First-principles data

monoclinic InCrAu2O4 (C2/m); DFT-r2SCAN (remark: not the ground state); volume: 13.3 Å^3/atom
Ruddlesden-Popper strontium orthotitanate, strained +1.5% in shear between [001] and [110]; DFT-r2SCAN; strain energy: 0.701 meV atom⁻¹; stress in shear: 1.090 GPa
hexagonal Ag5Si (P-62m); DFT-HSE06 (remark: doubtful: it includes the strain energy of another functional's geometry); ΔHf: 0.15 eV per atom
hexagonal LaKO2 (P63/mmc); PBE0; volume: 18.7 Å^3/atom [measured: LaKO2 (R-3m): volume 18.49 Å³/atom (diffraction)]
ZnAg (P4/nmm); rev-vdW-DF2; volume: 15.8 Å^3/atom [measured: ZnAg (Pm-3m): volume 15.72 Å³/atom (diffraction)]
tetragonal K4OBrI (I4mm); DFT-PBEsol; conduction-band effective mass: 0.36 m0
tetragonal Au2Zr (I4/mmm), using the NbAu2 cell parameters; DFT-r2SCAN; DOS within ~0.2 eV of EF: 0.711 states/eV per atom; average band velocity magnitude at EF: 6.392 10⁵ m/s
orthorhombic SnMg3Se4 (Cmmm); TASK; calculated minimum direct energy gap: 2.514 eV
tetragonal Zn4Pt3Rh (P4/mmm); DFT-r2SCAN; lowest ω_opt(Γ) (< 0 if imaginary): 71.35 cm-1
trigonal PdNaRbC2 (P3m1); DFT-r2SCAN; ΔHf: -0.02 eV per atom
hexagonal dimanganese nitride (P63/mmc), under an applied pressure of 4 GPa; PET-OMat-S (machine-learned potential); volume: 8.7 Å^3/atom
monoclinic In2Ba3As2P2 (C2); DFT-r2SCAN; harmonic average of the effective mass of holes over crystal directions: 0.386 m0; highest phonon frequency at q = 0 for the cell used in the calculation: 298.3 cm-1; ΔH_mix relative to Ba3In2P4 (C2/c) and Ba3In2As4 (C2/c): 3.582 meV atom⁻¹
trigonal ordered ZnS0.5Te0.5 (P3m1); Stillinger-Weber (force field); lowest ω_opt(Γ) (< 0 if imaginary): 49.32 cm-1
orthorhombic GaSrCaSi (Amm2); PET-MAD-S 1.6 (machine-learned potential); volume: 27.3 Å^3/atom
SrCu2Si2 (Fmmm); PET-OMAD-S (machine-learned potential); bulk modulus B: 86 GPa
cubic AlYLaZn (F-43m); DFT-r2SCAN; volume: 25.3 Å^3/atom
monoclinic stannous bromide (C2/m); rVV10 (remark: without LO-TO splitting); top zone-centre optical mode: 153 cm-1
Sc3Ga (Pm-3m); SevenNet-0 (machine-learned potential); bulk modulus B: 70 GPa
Al4PtNi (P2/m); DFT-HSE06; calculated bandgap: 0.00 eV
hexagonal yttrium disilicide, +2.4% strain applied along the [1-100] axis; HISS; calculated bandgap: 0.00 eV [measured: unstrained YSi2 (phase not stated): band gap 0 eV (metallic, no gap)]
zinc blende mercuric selenide; DFT-HSE06; volume: 29.6 Å^3/atom [measured: volume 28.07 Å³/atom (diffraction)]
trigonal Si3Ge2Sn (P3m1); HSE12; calculated bandgap: 0.58 eV
tetragonal ordered Hf0.5Zr0.5Cu (P4mm), using the HfZrAg2 cell parameters; LAK; DOS within ~0.2 eV of EF: 0.636 states/eV per atom; average band velocity magnitude at EF: 3.783 10⁵ m/s
tetragonal Rh2YB2C (I4/mmm); r2SCAN-L; calculated bandgap: 0.00 eV